First-principles data

With WC, we obtain for Al2PAs (R3m, rhombohedral) (under biaxial strain of +1.2% in the (0001) plane) a strain energy E_s of 3.275 meV/atom and an avg. in-plane stress (+ = tension) of 1.995 GPa.
With PBEsol, we obtain for MgS (F-43m, cubic) an atomic volume of 23 Å3/atom. In experiments on MgS (Fm-3m), the volume is 17.61 Å³/atom (diffraction).
Calculations on Sc2InGaAl2N6 (P1, triclinic) with PW91 yield a computed energy gap of 2.1 eV.
With r2SCAN, we obtain for Sn6SiO8 (P63mc, hexagonal) (remark: doubtful: it includes the strain energy of another functional's geometry) a formation energy from the elements of -1.7 eV per atom.
Calculations on siderite (FeCO3) with LDA (remark: not the ground state) yield a computed energy gap of 0.0 eV.
Calculations on HfTe2 (P-3m1, trigonal) with PBE+D3(BJ) yield an atomic volume of 29 Å3/atom.
With PBE, we obtain for Ca2SrZr3O9 (P4/mmm, tetragonal) an atomic volume of 14 Å3/atom.
Calculations on MnFePd3Ni3 (Pmmm, orthorhombic) (pressurized to 1.5 GPa) with PBEsol yield an atomic volume of 12 Å3/atom.
With PBE0@PBE, we obtain for Ga3Al3NP5 (Cm) (+1% uniaxial strain along [010]) a computed energy gap of 1.4 eV.
Calculations on Mn2FeCo (Pmm2, orthorhombic) with RPBE (remark: doubtful) yield a density of states within about 0.2 eV of the Fermi energy of 1.149 states/eV per atom and a Fermi-surface average of v_F of 2.723 10⁵ m/s.
Calculations on marcasite-type FeSe2 (Pnnm, orthorhombic) (uniaxially strained by -1.5% along [001]) with PBE (remark: doubtful) yield a frequency of the lowest Γ-point optical mode (negative values denote imaginary frequencies) of 143.6 cm⁻¹.
Calculations on ReMoO6 (P4/mmm, tetragonal) (pressurized to 7.5 GPa) with PBEsol yield a density of states within about 0.2 eV of the Fermi energy of 0.154 states/eV per atom.
Calculations on hexagonal Co2Ge (P63/mmc, hexagonal) with PBE yield a formation energy from the elements of -0.1 eV per atom.
Calculations on wurtzite GaN (P63mc) (-1.5% biaxial strain in the (0001) plane) with PBEsol yield an out-of-plane strain normal to (0001) of 0.720 %.
With r2SCAN, we obtain for Si4CSn3 (Pm, monoclinic) a lattice parameter along the a axis of 5.648 Å, a b of 3.870 Å, a c-axis lattice parameter of 8.039 Å, a D_calc of 4.541 g/cm³, a mean distance to the closest neighbouring atom of 2.240 Å and a lattice angle β of the conventional cell of 90.62 °.
Calculations on Be3SbBi (Pmm2, orthorhombic) with PBE yield a density of states within about 0.2 eV of the Fermi energy of 0.118 states/eV per atom.
Calculations on rutile NiF2 (P42/mnm, tetragonal) with PBEsol (remark: doubtful) yield a lattice parameter along the a axis of 4.566 Å, a c-axis lattice parameter of 3.065 Å, a D_calc of 5.025 g/cm³, a mean distance to the closest neighbouring atom of 1.950 Å, a distance from nickel to the closest atom in its first coordination shell of 1.950 Å and a distance from nickel to the furthest atom in its first coordination sphere of 1.996 Å. Experimentally, it has a = 4.65, c = 3.08 Å (rutile) and a density of 4.815 g/cm³ (rutile, 300 K, X-ray density).
With PBE, we obtain for SnGeO4 (P21/c) (+1.5% biaxial strain in the (100) plane, other dimensions held) an avg. in-plane stress (+ = tension) of 5.364 GPa.
With PET-MAD-S 1.6 (machine-learned potential), we obtain for TaNbN2 (Pmm2) a shear modulus (VRH average) of 211.1 GPa, a polycrystalline Young's modulus (Hill) of 500.4 GPa, a ν_H of 0.185, a polycrystalline longitudinal sound velocity of 6.875 km/s, a transverse acoustic velocity v_T in polycrystalline form of 4.274 km/s and a θ_D^el of 633.7 K.
With PBEsol, we obtain for Ca2Ti2MnO8 (C2/m, monoclinic) a lattice parameter along the a axis of 11.03 Å, a b of 6.027 Å, a c-axis lattice parameter of 4.921 Å, a D_calc of 3.883 g/cm³, a mean distance to the closest neighbouring atom of 1.954 Å and a lattice angle β of the conventional cell of 110.2 °.
With optB86b-vdW, we obtain for AlB3N4 (Amm2) (remark: doubtful) a direction-averaged hole mass m_h (harmonic mean) of 1.345 m₀.
Calculations on InGaN2 (P-4m2, tetragonal) (under biaxial strain of -0.5% in the (001) plane) with PBE+D4 (remark: without LO-TO splitting) yield a top zone-centre optical mode of 617 cm⁻¹.
Calculations on Ba2ZrGeO6 (I4/mmm, tetragonal) (using the Ba2ZrPbO6 cell parameters) with LDA yield a computed lowest direct bandgap of 2.340 eV.
Calculations on PTaO4 (Cmmm, orthorhombic) with r2SCAN yield a formation energy from the elements of -2.1 eV per atom.